Computed values

intermetallic Np$_{3}$Ir$_{3}$Ga$_{8}$ [C2/m] by DFT-r2SCAN -> theoretical band gap 0.0 eV
Bi$_{2}$O$_{3}$ (bismuth oxide) [Pnma] by r2SCAN+rVV10 -> D$_{calc}$ 9.09 g/cm^3, cohesive energy (E$_{coh}$) 4.00 eV atom⁻¹ [observed: Bi2O3 (P21/c): cohesive energy = 1735.6 kJ/mol (298.15 K, enthalpy of atomisation at 298 K); Bi2O3 (α, P21/c): density = 9.39 g/cm³]
CuNbO$_{3}$ (copper niobium oxide) [C2/m] by r2SCANh -> atomic volume 14 Å³/atom [observed: volume = 13.54 Å³/atom (diffraction)]
Co$_{2}$O$_{5}$P [Pnma] by r2SCAN+U -> E$_{f}$ -1.8 eV atom⁻¹
Ni$_{2}$ZrSb (nickel zirconium antimonide) [P6$_{3}$/mmc] by DFT-r2SCAN -> theoretical band gap 0.0 eV
Tl3Cd2AsI4 [P-4m2] by r2SCAN+rVV10 -> E$_{f}$ -0.5 eV atom⁻¹
LaO$_{4}$ [Pcca] by r2SCAN+rVV10 (remark: the magnetic order is undecided) -> maximum magnetic moment on an individual atom 0.31 Bohr magnetons, μ$_{0M}$ 0.00 T, energy change from FM to the most stable non-FM ordering 0.0 meV per magnetic atom
CeFe₃Al₂ [No. 65] by DFT-r2SCAN -> atomic volume 16 Å³/atom
CoU$_{2}$O$_{6}$ (cobalt uranium oxide) [C2/c] by r2SCAN+U -> E$_{f}$ -3.1 eV atom⁻¹
intermetallic Cs$_{3}$Bi [Fm$\bar{3}$m] by r2SCAN+rVV10 -> E$_{f}$ -0.5 eV atom⁻¹
SrLuCuCoO5 [P4mm] by DFT-r2SCAN -> net magnetic moment μ 0.0 μB per atom
Ti$_{2}$SBr$_{2}$ [C2/m] by DFT-r2SCAN -> D$_{calc}$ 4.31 g/cm^3, E$_{compound}$ − E$_{competing}$ phases 37 meV/atom, cohesive energy (E$_{coh}$) 4.45 eV atom⁻¹